Computed values

CHfNW in P3m1, (11-20) surface, 5.9-Å-thick slab / LDA (remark: doubtful: it includes the strain energy of another functional's geometry) / γ_surf: 3.37 J m-2
S2Ti in I41/amd, neutral S vacancy defect, S-rich limit, 24-atom supercell / PBEsol / energy of formation: 1.78 eV
Al2InN3 in P3m1 / HSE06 / calculated maximum bandgap in the neighbourhood of the Fermi energy: 1.655 eV / calculated HOMO-LUMO energy gap ΔEHL: 1.655 eV
ordered AlP0.5As0.5 in P3m1, (11-20) surface, 9.9-Å-thick slab / PBE+D3(BJ) (remark: doubtful: it includes the strain energy of another functional's geometry) / γ_surf: 0.94 J m-2
CoFe9Pt2 in P2/m, neutral Pt vacancy defect, 24-atom supercell / PBEsol / electronic density of states near the Fermi level (within about 0.4 eV): 0.815 states/eV per atom / spin polarization ratio near the Fermi energy: -35.91 % / net spin magnetic moment per cell: 52.84 μB / largest atomic spin magnetic moment: 2.821 μB
orthorhombic GeMgN2, (010) surface, 10.0-Å-thick slab / LDA / IP: 5.79 eV
LaLuO3 in P3m1, (11-20) surface, 7.5 Å film / r2SCAN / E_vac − E_CBM: 1.02 eV
rock salt BaSe, (110) surface, 13.9-Å-thick slab / r2SCAN / mean distance to the closest neighbouring atom: 3.214 Å / slab thickness between the outermost nuclei: 11.56 Å / minimum interatomic distance: 3.172 Å
rock-salt BaS in Fm-3m, (110) surface, 6.7 Å film / PBE+D3(BJ) / E_vac − E_CBM: 2.27 eV [expt.: BaS (cubic, Fm-3m): electron affinity = 0.84 eV (800 K)]
rock-salt PbTe in Fm-3m / PBE / average volume per atom: 35.4 A^3/atom [expt.: volume = 33.36 Å³/atom (120 K, diffraction)]
Al2GaP3 in P3m1, (11-20) surface, 3.8-Å-thick slab / HSE06@PBE / E_vac − E_CBM: 3.46 eV
rutile HfO2 in P42/mnm, (001) surface, 4.8 Å film / PBE / E_vac − E_CBM: 2.06 eV [expt.: HfO2 (phase not stated): electron affinity = 2.7 eV]
FeB-type TiSi in Pnma, neutral Si vacancy, 32-atom cell, Si-rich / SevenNet-0 (machine-learned potential) / energy of formation: 1.79 eV
Cd2ZnTe3 in P3m1, Mg substituting for Zn, 1 in 4 / HSE06@PBE / calculated maximum bandgap in the neighbourhood of the Fermi energy: 1.419 eV / calculated HOMO-LUMO energy gap ΔEHL: 1.419 eV
MoNTi in P31m, neutral N vacancy defect (site 1 of 2), 27-atom supercell, referenced to the pure elements / PET-MAD-S 1.6 (machine-learned potential) / energy of formation: 3.44 eV
CLi4SrTe in R3m / HSE06 / calculated lowest direct band-gap energy E_dir: 0.856 eV
Ti3Nb2C2N3 in R3m / PBE / electronic density of states near the Fermi level (within about 0.4 eV): 0.394 states/eV per atom
SnSSe in P3m1, neutral S vacancy (site 2 of 2), 24-atom cell, from the pure elements / PBE+D3(BJ) / energy of formation: 1.79 eV
AgCl6Cs2Ga in P-3m1 / MACE-MPA-0 (machine-learned potential) / B0: 11 GPa
Mg3ZnO4 in Pm-3m, neutral Zn vacancy, 32-atom cell / PBE / avg. 1NN radial relaxation around the defect (+ outward, − inward): 0.136 Å / largest displacement magnitude among host-lattice atoms: 0.136 Å
ordered Cd0.5Hg0.5Te in R3m / revTPSS (remark: doubtful: it includes the strain energy of another functional's geometry) / E_form: -0.23 eV atom⁻¹
β-Ge2Mo in I4/mmm / PBEsol / calculated energy gap: 0.00 eV [expt.: Ge2Mo (phase not stated): band gap = 0 eV (metallic, no gap)]
Ni3Pd, (111) film, about 8 Å thick, with Au for the outermost Ni / PBEsol (remark: doubtful) / net magnetic moment μ: 0.30 μB per atom
O3W in P-421m, F at the O position (next to 1 W), 1 out of 24 / PBEsol / calculated maximum bandgap in the neighbourhood of the Fermi energy: 0.734 eV / calculated HOMO-LUMO energy gap ΔEHL: 0.000 eV [expt.: undoped O3W (P21/c): band gap = 2.7 eV]